DFT results

| compound | space group | system | theory | volume [Å³ per atom] | observed |
|---|---|---|---|---|---|
| RbGeP | R3m | - | r2SCAN+D3(BJ) | 26.4 | - |
| Ta₂Pd | Fmmm | - | vdW-DF3-opt1 | 16.5 | - |
| Hf₆NbCr₂In₃ | Cmmm | - | r2SCAN+rVV10 | 19.4 | - |
| Hf₂PdAu | Fm-3m | - | PET-OMat-S (machine-learned potential) | 19.0 | - |
| CdZn2In2O6 | R3m | - | MACE-MPA-0 (machine-learned potential) | 14.0 | - |
| PtAg | P-3m1 | - | GGA-PBEsol | 15.7 | - |
| YHfPt4Si2 | P-6m2 | - | r2SCAN meta-GGA | 17.2 | - |
| Nb₄N₅ | I4/m | under biaxial strain of +1.6% in the (001) plane | r2SCAN meta-GGA | 11.5 | unstrained Nb4N5 (I4/m): volume = 11.28 Å³/atom (diffraction) |
| WAl₂Cu | P4/mmm | - | mBEEF | 13.8 | - |
| ordered Mg₀.₂Zn₀.₈Se | I-4m2 | under biaxial strain of -4.5% in the (001) plane | vdW-DF2 | 24.9 | - |
| ScSe | P-6m2 | - | r2SCAN meta-GGA | 20.6 | ScSe (Fm-3m): volume = 20.09 Å³/atom (diffraction) |
| Sr₂SiF₈ | C2/m | - | WC | 14.2 | - |
| Zn₄SSe₂Te | Cm | - | HSE06 hybrid DFT | 23.7 | - |
| Hf₂MoPd | Fm-3m | - | SCAN | 17.5 | - |
| WTiSiGe₃ | C2 | - | GGA-PBEsol | 14.8 | - |
| Ti₄InC₂Se | P-6m2 | - | r2SCAN+SOC | 14.2 | - |